Pb4CdSTe4 (space group R-3m, rhombohedral) | PET-OMat-S (machine-learned potential) | wavenumber of the lowest-lying optical phonon at the Brillouin zone centre (negative if imaginary): 22.87 cm^-1
CaSr4Se3S2 (space group Cm, monoclinic) | HSE06 | calculated energy gap: 3.20 eV
scheelite LaNbO4, uniaxial strain ε = +3% along [001] | PBEsol (remark: without LO-TO splitting) | highest-frequency Γ mode without LO–TO splitting: 795 cm^-1; vs lab value: unstrained LaNbO4 (monoclinic fergusonite, C2/c): highest zone-centre phonon 803.4 cm⁻¹ (powder, 300 K, Raman spectroscopy)
K3AuI2 (space group I4/mmm, tetragonal) | PET-MAD-S 1.6 (machine-learned potential) | volume per atom: 42.0 Å3/atom
BiSO (space group I4/mmm) | PET-OMAD-S (machine-learned potential) | K0: 74 GPa
BaY (space group P-3m1) | LDA | DOS within ~0.2 eV of EF: 1.410 states/eV per atom
BaNiZnF6 (space group P312, trigonal) | r2SCAN | E_f: -3.01 eV per atom
B2NP (space group P-4m2), +2.4% biaxial strain in the (110) plane | GFN1-xTB (tight binding) | energy relative to the unstrained structure: 14.99 meV atom⁻¹ | avg. in-plane stress (+ = tension): 11.05 GPa
Pb3Sn2SeTe4 (space group I4mm) | HSE06 | calculated lowest direct bandgap: 0.536 eV
MgCdTeS (space group Pm), +5.4% shear strain between [001] and [010] | evGW0@r²SCAN | calculated lowest direct bandgap: 2.314 eV
ordered Sn0.5Si0.5O2 (space group Pnc2, orthorhombic) | r²SCAN+D3(BJ)-ATM | hole effective mass mh* harmonically averaged over directions: 1.916 mₑ
BiSbTe3 (space group P2/m), at 1 GPa | optB88-vdW | volume per atom: 34.6 Å3/atom
Mn4Al3Si (space group P4/mmm, tetragonal) | LDA | magnetic moment per atom: 0.70 μB per atom
BaZnBO3F (space group P-6), +3% biaxial strain in the (11-20) plane | RS-DDH | calculated energy gap: 6.80 eV; vs lab value: unstrained BaZnBO3F (P-6): optical gap 5.56 eV (UV cut-off)
Ag2Al (space group C2/c, monoclinic) | PBEsol | calculated energy gap: 0.00 eV
InGaS2Se (space group Cmc2_1, orthorhombic) | SevenNet-0+D3(BJ) (machine-learned potential) | GH: 15.64 GPa | Young's modulus E in the Hill approximation: 40.44 GPa | Poisson's ratio (Hill): 0.293